At the PET-OMat-S (machine-learned potential) level, ordered In0.75Al0.25Sb0.25As0.75 in No. 25 (at 2 gigapascals) (remark: without LO-TO splitting) shows a highest-frequency Γ mode without LO–TO splitting of 331 1/cm. According to PET-OMat-S (machine-learned potential), YAsTe in No. 129 (at 1.5 gigapascals) (remark: without LO-TO splitting) has a highest-frequency Γ mode without LO–TO splitting of 185 1/cm. According to DFT (r2SCAN), BaPdAs2 in Cmcm (remark: without LO-TO splitting) has a highest-frequency Γ mode without LO–TO splitting of 196 1/cm. At the DFT (r2SCAN) level, hexagonal La2O3 in P-3m1 (+3% uniaxial strain along [11-20], other dimensions held) (remark: without LO-TO splitting) shows a highest-frequency Γ mode without LO–TO splitting of 432 1/cm. Measurements on unstrained La2O3 (P-3m1) find a highest zone-centre phonon of 408 cm⁻¹ (single crystal, Raman spectroscopy). At the LC-ωPBE level, Na2Pb2S3 in No. 12 (remark: without LO-TO splitting) shows a highest-frequency Γ mode without LO–TO splitting of 283 1/cm. According to DFT (r2SCAN), Mg2GeO4 (magnesium orthogermanate) in No. 74 (uniaxially strained by +2% along [001]) (remark: without LO-TO splitting) has a highest-frequency Γ mode without LO–TO splitting of 795 1/cm. Experiment gives unstrained Mg2GeO4 (Fd-3m) a highest zone-centre phonon of 777 cm⁻¹ (powder, Raman). At the DFT (PBEsol) level, Mg2PbSiP4 in No. 82 (remark: without LO-TO splitting) shows a highest-frequency Γ mode without LO–TO splitting of 459 1/cm. At the DFT (PBEsol) level, TiGaAs in P4/nmm (remark: without LO-TO splitting) shows a highest-frequency Γ mode without LO–TO splitting of 281 1/cm. At the SevenNet-0 (machine-learned potential) level, BiAsOS2 in No. 46 (remark: without LO-TO splitting) shows a highest-frequency Γ mode without LO–TO splitting of 451 1/cm. According to HSE12, GaAlS2Se in Cm (-0.5% biaxial strain in the (100) plane) (remark: without LO-TO splitting) has a highest-frequency Γ mode without LO–TO splitting of 507 1/cm. According to DFT (r2SCAN), Zn2Si in No. 225 (remark: without LO-TO splitting) has a highest-frequency Γ mode without LO–TO splitting of 243 1/cm. According to hybrid DFT (HSE06), HfSn2PtS8 in C2/m (+1.5% biaxial strain in the (100) plane) (remark: without LO-TO splitting) has a highest-frequency Γ mode without LO–TO splitting of 342 1/cm. According to MACE-MPA-0 (machine-learned potential), ordered SrNiSi2.5Ge0.5 in No. 38 (remark: without LO-TO splitting) has a highest-frequency Γ mode without LO–TO splitting of 331 1/cm. According to PET-OMAD-S (machine-learned potential), Pd3In2S2 in R-3m (remark: without LO-TO splitting) has a highest-frequency Γ mode without LO–TO splitting of 351 1/cm. According to r2SCAN+D3(BJ), KSnFI2 in No. 11 ((001) in-plane biaxial strain of -1.5%) (remark: without LO-TO splitting) has a highest-frequency Γ mode without LO–TO splitting of 406 1/cm. At the hybrid DFT (HSE06) level, Hg2Zn in P-3m1 (remark: without LO-TO splitting) shows a highest-frequency Γ mode without LO–TO splitting of 142 1/cm. At the EAM (force field) level, Pt3Au2 in No. 164 ((11-20) in-plane biaxial strain of +1%) (remark: without LO-TO splitting) shows a highest-frequency Γ mode without LO–TO splitting of 146 1/cm. According to PET-OMAD-S (machine-learned potential), TiNbNi2Zn2 in No. 164 (at 5 gigapascals) (remark: without LO-TO splitting) has a highest-frequency Γ mode without LO–TO splitting of 336 1/cm. According to hybrid DFT (HSE06), Ti4Cu in I4/m (remark: without LO-TO splitting) has a highest-frequency Γ mode without LO–TO splitting of 246 1/cm. According to hybrid DFT (HSE06), YCo2Ge2 in I4/mmm (+1.5% biaxial strain in the (001) plane) (remark: without LO-TO splitting) has a highest-frequency Γ mode without LO–TO splitting of 303 1/cm. According to DFT (r2SCAN), HfGeO4 (hafnium germanate) in No. 141 (remark: without LO-TO splitting) has a highest-frequency Γ mode without LO–TO splitting of 921 1/cm. According to DFT (r2SCAN), BaSnHgO2Cl2 in No. 8 (same cell size and shape as SnPbHgO2Cl2) (remark: without LO-TO splitting) has a highest-frequency Γ mode without LO–TO splitting of 559 1/cm. At the DFT (PBEsol) level, Ti4Cr in No. 87 (remark: without LO-TO splitting) shows a highest-frequency Γ mode without LO–TO splitting of 268 1/cm. According to PET-MAD-S 1.6 (machine-learned potential), Cr2Co in Fd-3m (-1% biaxial strain in the (111) plane) (remark: without LO-TO splitting) has a highest-frequency Γ mode without LO–TO splitting of 422 1/cm.